DFT results

[r2SCAN, of the electrons alone] F8GePd in C2: index of refraction = 1.702, birefringence δ = 0.135
[r2SCAN, of the electrons alone, at long wavelengths] B3 BeSe: index of refraction = 2.362, birefringence δ = 0.000
[r2SCAN, of the electrons alone, at long wavelengths] ordered ZnTe0.75S0.25 in P-43m: index of refraction = 2.704, birefringence δ = 0.000
[r2SCAN, of the electrons alone] cesium silver titanium sulfide CsAg3TiS4 in P-43m: index of refraction = 2.175, birefringence δ = 0.000
[r2SCAN, of the electrons alone] F6SiTl2 in Fm-3m: index of refraction = 1.615, birefringence δ = 0.000 [lab value: refractive index 1.546 (powder, at 589 nm, grain immersion in white light)]
[r2SCAN, of the electrons alone, at long wavelengths] mercury tantalum bromide Hg2TaBr6 in P-1: index of refraction = 2.512, birefringence δ = 0.767
[r2SCAN, of the electrons alone] BClO3Si in P-1: index of refraction = 1.502, birefringence δ = 0.016
[r2SCAN, of the electrons alone] C4N3Na in R-3c: index of refraction = 1.631, birefringence δ = 0.282